Calculations on L12 LuPt3 in Pm-3m with DFT (PBE) yield a length of lattice vector a of 4.087 Å. In experiments on LuPt3 (Pm-3m), a = 4.027 Å (X-ray powder diffraction).
Calculations on L21 Co2MnGe with r²SCANh yield a length of lattice vector a of 5.684 Å. When it is measured, a = 5.744 Å (Cu2MnAl type).